According to MACE-MPA-0 (machine-learned potential), Bi2O5 (C2/c, no. 15) has a volume of 14 Å³ per atom.
At the PET-MAD-S 1.6 (machine-learned potential) level, B10N8AsP (C222, no. 21) shows a volume of 7 Å³ per atom.
At the DFT-r2SCAN level, Al4Ni3Ag (P-4m2, no. 115) (uniaxially strained by +0.8% along [001]) shows a volume of 13 Å³ per atom.
According to MACE-MPA-0 (machine-learned potential), rubidium orthosilicate (P-1, no. 2) (uniaxially strained by -3% along [100]) has a volume of 21 Å³ per atom.
According to sX-LDA, Be2Si2P3As (C2, no. 5) has a volume of 17 Å³ per atom.
According to r²SCAN-L, MgSiCl6 (R-3, no. 148) has a volume of 21 Å³ per atom.
According to PET-MAD-S 1.6+D3(BJ) (machine-learned potential), RbAuC2 (P4/mmm, no. 123) has a volume of 25 Å³ per atom.
At the DFT (LDA) level, Sr2HfPt4Ga3 (P-4m2) shows a volume of 19 Å³ per atom.
According to DFT-HSE06, GeNb2C2Sn (I-4m2, no. 119) has a volume of 17 Å³ per atom.
At the PET-MAD-S 1.6 (machine-learned potential) level, rock-salt columbium carbide shows a volume of 11 Å³ per atom. When NbC (Fm-3m) is measured, the volume is 11.16 Å³/atom (diffraction).
According to DFT-r2SCAN, MgAc2O4 (I4/mmm, no. 139) has a volume of 15 Å³ per atom.
At the DFT-r2SCAN level, Y5HfN6 (C2/m, no. 12) (pressurized to 15 GPa) shows a volume of 13 Å³ per atom.
At the DFT-PBEsol level, Ge4P5N3 (R3, no. 146) shows a volume of 14 Å³ per atom.
At the DFT-PBEsol level, W2Pt4Ni3 (C2/m, no. 12) shows a volume of 14 Å³ per atom.
At the PET-OMat-S (machine-learned potential) level, Ba7Sb3N2 (I4/mmm, no. 139) (pressurized to 4.5 GPa) shows a volume of 33 Å³ per atom.
At the SevenNet-0 (machine-learned potential) level, Mg3SnZn3O7 (R3m) shows a volume of 13 Å³ per atom.